formula; symmetry; case; functional; remark; result; measured
Ti2CoO4; Fd-3m; -; r2SCAN; doubtful; "near-Fermi-level density of states (DOS, window half-width ≈ 0.4 eV) 0.441 states/eV per atom; degree of spin polarisation around E_F -82.87 %; largest atomic spin magnetic moment 2.436 μB"; -
Ti3Zr2Ge4; P21/c; -; LAK; -; near-Fermi-level density of states (DOS, window half-width ≈ 0.4 eV) 0.569 states/eV per atom; -
Pt4WMoSi6; Pm; -; HSE06; -; near-Fermi-level density of states (DOS, window half-width ≈ 0.4 eV) 0.149 states/eV per atom; -
PdMoNb6; Pmmm; -; vdW-DF-cx; -; near-Fermi-level density of states (DOS, window half-width ≈ 0.4 eV) 0.870 states/eV per atom; -
NbMo3Se6Te2; P3m1; -1.6% biaxial strain in the (0001) plane; v2-sregTM; doubtful: the average over energy may be far from the value at the Fermi level itself, and can even change the other way; near-Fermi-level density of states (DOS, window half-width ≈ 0.4 eV) 0.297 states/eV per atom; -
AlCo2Si; Fm-3m; alternating spin-up and spin-down (001) planes; rVV10; -; "near-Fermi-level density of states (DOS, window half-width ≈ 0.4 eV) 0.646 states/eV per atom; largest atomic spin magnetic moment 0.210 μB; relative energy (reference: run with ferromagnetic initial moments) 40.00 meV per Co atom"; -
Au8Fe2Nb; C2/m; -; PBEsol; -; "near-Fermi-level density of states (DOS, window half-width ≈ 0.4 eV) 0.608 states/eV per atom; degree of spin polarisation around E_F -31.65 %; largest atomic spin magnetic moment 2.937 μB"; -
Zn2Au3Cu3Ba8; P1; -; HSEsol; -; near-Fermi-level density of states (DOS, window half-width ≈ 0.4 eV) 0.627 states/eV per atom; -
ordered Ta0.5Nb0.5S2; P-3m1; biaxial ε_∥ = +2%, (0001) plane; HSE12s; -; near-Fermi-level density of states (DOS, window half-width ≈ 0.4 eV) 0.616 states/eV per atom; -
AuMn3V2; P63/mmc; -; HSE06; -; near-Fermi-level density of states (DOS, window half-width ≈ 0.4 eV) 0.636 states/eV per atom; -
Au4MgAs2; P42/mnm; cell parameters taken from MgAu4P2; r²SCAN-L; -; near-Fermi-level density of states (DOS, window half-width ≈ 0.4 eV) 0.184 states/eV per atom; -
Ni2Co2Hf3Si5; Pmm2; 8 GPa; vdW-DF3-opt1; -; near-Fermi-level density of states (DOS, window half-width ≈ 0.4 eV) 0.577 states/eV per atom; -
Ni2Ti2SiGe; P21/m; -; r2SCAN; doubtful: the average over energy may be far from the value at the Fermi level itself, and can even change the other way; near-Fermi-level density of states (DOS, window half-width ≈ 0.4 eV) 0.483 states/eV per atom; -
PtWTa2Se8; P-6m2; -; vdW-DF3-opt1; -; near-Fermi-level density of states (DOS, window half-width ≈ 0.4 eV) 0.543 states/eV per atom; -
CoIrNb2; R-3m; -; OFR2; -; "near-Fermi-level density of states (DOS, window half-width ≈ 0.4 eV) 1.327 states/eV per atom; largest atomic spin magnetic moment 1.479 μB"; -
Sn8AuNi7; P-3m1; -; SG4; -; near-Fermi-level density of states (DOS, window half-width ≈ 0.4 eV) 0.474 states/eV per atom; -
Fe4Mo3NbTi4; P2/m; 4 GPa; PBEsol; -; near-Fermi-level density of states (DOS, window half-width ≈ 0.4 eV) 1.080 states/eV per atom; -
PbO2 (lead(IV) oxide); Pnma; -; OFR2; -; near-Fermi-level density of states (DOS, window half-width ≈ 0.4 eV) 0.590 states/eV per atom; -
Hf2Sn3Se10; C2/m; -; MS-PBEl; -; near-Fermi-level density of states (DOS, window half-width ≈ 0.4 eV) 0.181 states/eV per atom; -
MoNbTi2S8; Pmm2; ε_[100] = +2%, uniaxial; r²SCAN+rVV10; -; "near-Fermi-level density of states (DOS, window half-width ≈ 0.4 eV) 0.390 states/eV per atom; strain energy per atom 3.593 meV per atom; axial stress under uniaxial loading (tensile positive) 3.151 GPa"; -
AlIn5P3Sb3; Amm2; -; vdW-DF3-opt1; -; near-Fermi-level density of states (DOS, window half-width ≈ 0.4 eV) 0.383 states/eV per atom; -
NiGe2; Cmce; -1% biaxial strain in the (010) plane; PBEsol; -; "near-Fermi-level density of states (DOS, window half-width ≈ 0.4 eV) 0.364 states/eV per atom; mean in-plane normal stress in the tension-positive convention -2.424 GPa"; -
InGa5P2Bi4; P3m1; -; rSCAN; -; near-Fermi-level density of states (DOS, window half-width ≈ 0.4 eV) 0.126 states/eV per atom; -
NbC (niobium(IV) carbide); P63/mmc; -; HISS; -; "near-Fermi-level density of states (DOS, window half-width ≈ 0.4 eV) 0.304 states/eV per atom; G_VRH 174.7 GPa; VRH Young's modulus 448.4 GPa; E − E_rocksalt 20.15 meV per atom; Poisson's ratio (Voigt–Reuss–Hill average) 0.284; isotropic aggregate V_P 8.518 km/s"; "NbC (B1, Fm-3m): shear modulus = 188 GPa (300 K); NbC (Fm-3m): Young's modulus = 580 GPa, Poisson's ratio = 0.22 (experiment of Brown et al. 1966)"